DFT results

formula & space group & case & observed & theory & result \\
\hline
LiNbIrTl & F$\bar{4}$3m, no. 216 & on the lattice of LiNbIrAl & - & HSE06 & mean electron effective mass 0.38 electron masses \\
YAB (YAl$_{3}$B$_{4}$O$_{12}$) & R32, no. 155 & - & optical gap 7.29 eV (vacuum-ultraviolet transmission cutoff) & HSE06 & calculated smallest direct gap 7.472 eV \\